First-principles data

As measured, LiAu3 (Pm-3m) has a volume of 15.68 Å³/atom (diffraction). Within SevenNet-l3i5 (machine-learned potential), Cu3Au-type LiAu3 is found to have a volume of 16.9 Å³ per atom.

CdZn5O6 [P3m1] (16 GPa) was studied in DFT-PBE, where its volume equals 11.8 Å³ per atom.

Cs3FBr2 [P-6m2] was studied in DFT (LDA), where its volume equals 35.6 Å³ per atom.

When CuSbS2 (Pnma) is measured, the volume is 20.70 Å³/atom (diffraction). CuSbS2 [R-3m] was studied in PET-OMAD-S (machine-learned potential), where its volume equals 18.0 Å³ per atom.

CuHfTiBi3 [Pmm2] was studied in DFT (LDA), where its volume equals 21.6 Å³ per atom.

Within DFT-PBE, ZrTi3O8 [P2/m] is found to have a volume of 11.2 Å³ per atom.

Within DFT-r2SCAN, LaYAl2O6 [I-42m] (-4.5% axial strain in the [001] direction) is found to have a volume of 10.3 Å³ per atom.

Within DFT-PBE, orthorhombic ZnSnN2 [Pna21] is found to have a volume of 13.9 Å³ per atom.

Within DFT (LDA), BaSrHf2O6 [P4/mmm] is found to have a volume of 13.7 Å³ per atom.

MgGeTi2O6 [R3] was studied in DFT-PBE, where its volume equals 11.3 Å³ per atom.

Measurements on SrZrO3 (Pnma) at ambient pressure find a volume of 13.79 Å³/atom (diffraction). Within MACE-MPA-0 (machine-learned potential), cubic SrZrO3 [Pm-3m] (at 5 GPa, started as Pmmm) is found to have a volume of 14.3 Å³ per atom.

In the lab, CdV2O6 (C2/m) at ambient pressure shows a volume of 12.01 Å³/atom (diffraction). Within DFT (LDA), CdV2O6 [Fm-3m] (20 GPa) is found to have a volume of 10.2 Å³ per atom.

MgSn5O6 [Cm] (at 10 GPa) was studied in r²SCAN+D3(BJ), where its volume equals 14.4 Å³ per atom.

Within DFT-PBEsol, GaAl2N3 [Immm] (+1.6% axial strain in the [100] direction) is found to have a volume of 8.8 Å³ per atom.

Within PET-MAD-S 1.6 (machine-learned potential), ZrNiAl [P-62m] ((11-20) plane strained biaxially by +2%) is found to have a volume of 16.3 Å³ per atom.

Within DFT-PBEsol, NbTaGa6 [C2/m] is found to have a volume of 15.5 Å³ per atom.